According to r²SCAN+rVV10, CaCdF2Cl2 [P2/m, #10] (remark: doubtful: it includes the strain energy of another functional's geometry) has an excess enthalpy over a mechanical mixture of R-3m CdFCl and R-3m CaFCl of -3.782 meV/atom.
At the PBEsol level, barium monosilicide [Cmcm, #63] shows a cell volume per atom of 30.0 Å³ per atom. When it is measured, the volume is 30.97 Å³/atom (diffraction).
At the HSE06 level, MgLaPt [P4/nmm, #129] shows a calculated E_g of 0.00 eV.
At the rMS-RPBEl level, LaNiAl3 [I-4m2, #119] shows a cell volume per atom of 19.6 Å³ per atom.
At the r2SCAN level, body-centered cubic tantalum metal (uniaxial [001] strain of -1%) shows a phonon-limited basal-plane resistivity at 300 K of 14.34 micro-ohm cm, a c-axis electron-phonon resistivity at 300 K of 13.88 micro-ohm cm, a total EPC strength λ of 1.013 and an electron mean free path λ (300 K) of 3.387 nm. As measured, unstrained Ta (Im-3m) has an electron–phonon coupling constant of 0.73 (tunnelling). As measured, unstrained Ta (bcc, Im-3m) has a resistivity of 12.4 μΩ cm (291 K).
At the r2SCAN level, La2NiZn [Amm2] (+3% biaxial strain in the (001) plane, other dimensions held) shows a minimum optical phonon frequency ω_min at the Γ point (imaginary modes negative) of 31.44 cm⁻¹.
At the r²SCAN+D3(BJ) level, bismuth selenochloride [Pmmn, #59] shows a calculated E_g^dir of 1.772 eV.
According to LDA, RuCoGa2 [P4/mmm, #123] has a formation energy from the elements of -0.35 eV atom⁻¹.
At the HSE06 level, LaHfGe [P4/nmm, #129] shows an electronic DOS in a window of about ±0.2 eV centered on the Fermi energy of 0.944 states/eV per atom.
According to PBEsol, CaPtPb2O6 [Cmmm, #65] (under 2.5 GPa pressure) has a cell volume per atom of 13.9 Å³ per atom.
At the r2SCAN level, BeCdGeS3O [P1, #1] shows an ε_s of 9.4.
At the rMS-RPBEl level, Bi4TeSO12 [C222, #21] (remark: doubtful) shows a m_e* of 0.71 m0.
According to HSE06, ordered Mg0.5Zn0.5S [I-42d, #122] (uniaxial [110] strain of +3%) has a lattice parameter a of 5.641 Å, a unit-cell parameter c of 10.82 Å, a crystallographic density D_x of 2.969 g/cc, an average distance from each atom to its closest neighbor of 2.381 Å, a shortest S–neighbor distance in the first coordination shell of 2.359 Å and a maximum distance from S to its first-shell neighbors of 2.463 Å.
At the TM level, fluorite-type PtSn2 [Fm-3m, #225] shows a calculated E_g of 0.00 eV.
According to PBEsol, Zr2TaSiC4 [P3m1, #156] (+3% biaxial strain parallel to (11-20), zero out-of-plane strain) (remark: without LO-TO splitting) has a highest Γ-point phonon frequency of 704 cm⁻¹.
At the GFN1-xTB (tight binding) level, Ti3NbN4 [I4/mmm, #139] shows a Hill-averaged shear modulus G_H of 116.9 GPa, an isotropic Young's modulus in the Voigt–Reuss–Hill (VRH) scheme of 302.9 GPa, an elastic stiffness c11 of 443.0 GPa, an elastic stiffness c12 of 172.0 GPa, an elastic stiffness c13 of 157.1 GPa and an elastic stiffness c33 of 373.7 GPa.